Calculated properties

Crystal, Space group, Case, measured, Theory, Remark, Result
Ga2NAs, R3m, +1.6% (0001) biaxial strain, -, SevenNet-0 (machine-learned potential), -, V/N 18 Å^3/atom
sulfur dioxide, P2_1, at 0.5 GPa, -, r²SCAN+D3(BJ), -, computed band gap E_g 2.6 eV
Ti2Rh2Co2ZnAl, Pmmm, -, -, MACE-MPA-0 (machine-learned potential), -, V/N 13 Å^3/atom
Zr2Cr2AlC3, P63/mmc, -, -, PBEsol, -, V/N 12 Å^3/atom
CSe2, C2/c, -, -, DD-r²SCANH, -, computed band gap E_g 3.5 eV
In7Te, Fm-3m, -, -, vdW-DF3-opt1, "doubtful: the k-mesh, or the interpolation on it, may be too coarse", density of states N(E) averaged over approximately E_F ± 0.2 eV 0.377 states/eV per atom
tungsten diarsenide, C2/m, -1.2% (100) biaxial strain, "WAs2 (C2/m): a = 9.079, b = 3.318, c = 7.692 Å (on the paper's own axes)", r2SCAN, -, lattice parameter along the a axis 9.107 Å; unit-cell parameter b 3.311 Å; c 7.621 Å; mass per unit volume 11.01 g/cc; average nearest-neighbour interatomic distance 2.541 Å; smallest first-neighbour distance of arsenic 2.442 Å
Fe-Co-Ni compound Fe3CoNi8, Cmmm, +1% (001) biaxial strain, -, PET-OMat-S (machine-learned potential), -, energy difference ΔE with respect to the unstrained lattice 1.695 meV per atom; average in-plane stress (σ_xx + σ_yy)/2 (tensile > 0) 2.382 GPa
C4H3F2N, Pbca, -, -, evGW0@PBEsol, -, computed band gap E_g 6.2 eV
HfZr2TiS8, C222, -, -, MACE-MPA-0 (machine-learned potential), -, V/N 23 Å^3/atom
Cr-Co-Ga compound CrCo4Ga3, P4/mmm, -, -, OFR2, -, V/N 11 Å^3/atom
MnS6F2, C2/m, -3.6% (010) biaxial strain, -, rev-vdW-DF2, -, magnetic moment per atom 0.6 μB per atom
Ti-Mo compound Ti5Mo3, P4/mmm, uniaxial strain ∥ [001]: -2.25%, -, LDA, -, density of states N(E) averaged over approximately E_F ± 0.2 eV 1.516 states/eV per atom; energy difference ΔE with respect to the unstrained lattice 2.940 meV per atom; uniaxial stress (tension positive) -2.706 GPa
K2SnSeTe, P2_1/m, -, -, MS2, -, ΔE_f -0.9 eV/atom
europium ruthenium arsenide EuRuAs, P4/nmm, -, -, rVV10+SOC, -, density of states N(E) averaged over approximately E_F ± 0.2 eV 1.670 states/eV per atom; highest spin moment of any atom 6.542 μ_B; largest single-atom μ_orb (magnitude) 0.354 μ_B
Cu4MnTe3Se, Cm, -, -, PBEsol, -, magnetic moment per atom 0.3 μB per atom
Bi6Se4S2Te3, P-1, -, -, PET-MAD-S 1.6+D3(BJ) (machine-learned potential), -, ΔE_f -0.4 eV/atom
yttrium silver oxide Y3AgO, P4/mbm, -, -, LAK, -, density of states N(E) averaged over approximately E_F ± 0.2 eV 0.640 states/eV per atom
A15 V3Sn, -, -, -, r2SCAN, -, density of states N(E) averaged over approximately E_F ± 0.2 eV 1.426 states/eV per atom
K2CuAgHf2Se6, Amm2, -, -, r2SCAN, -, mass per unit volume 6.055 g/cc; average nearest-neighbour interatomic distance 2.659 Å; lattice parameter along the a axis 10.30 Å; unit-cell parameter b 3.906 Å; c 14.72 Å; d_avg (Se site to first-shell neighbours) 2.633 Å
VPt2Se6, P-3m1, on the lattice of VPt2S6, -, TM, -, density of states N(E) averaged over approximately E_F ± 0.2 eV 0.345 states/eV per atom; spin polarisation in the vicinity of the Fermi level 65.01 %; highest spin moment of any atom 1.368 μ_B
barium nickel oxide Ba6Ni5O15, R32, at 6 GPa, -, r2SCAN, -, relative change in volume ΔV/V_0 -4.825 %
K4LiCuAsP, Cm, -, -, r2SCAN, -, V/N 28 Å^3/atom
Hf2WC2N, Imm2, -, -, PET-MAD-S 1.6 (machine-learned potential), without LO-TO splitting, highest phonon wavenumber at q = 0 (without LO–TO splitting) 656 cm⁻¹